DFT results

formula	space group	case	theory	remark	result	observed
InGaN2	P3m1	+2.4% biaxial strain in the (0001) plane	DFT (PBE)	doubtful: the gap is so narrow that the bands may be inverted	average electron effective mass 0.05 m₀	-
4H-CdI$_2$	P6$_3$mc	-	hybrid DFT (HSE06)	-	theoretical bandgap energy 3.06 eV	band gap = 3.2 eV (an indirect gap, at an unstated temperature, by optical absorption, on a single crystal)